Computed values

the (100) AgGa2AsSe2 surface (space group I-4m2, #119) (8.0 Å thin film) was studied in HSE12, where its calculated band gap equals 0.67 eV.

Within HSE, CaGaI3 (space group C2/m) is found to have a calculated band gap of 3.73 eV.

Within HISS, the (100) BeGeN2 surface (space group Pna21, #33) (10.3 Å thin film) is found to have a calculated band gap of 3.23 eV. When bulk BeGeN2 (Pmc21) is measured, the band gap is 4.9 eV (powder, diffuse reflectance).

YSc4GaN6 (space group P3m1, #156) was studied in HSE, where its calculated band gap equals 1.24 eV.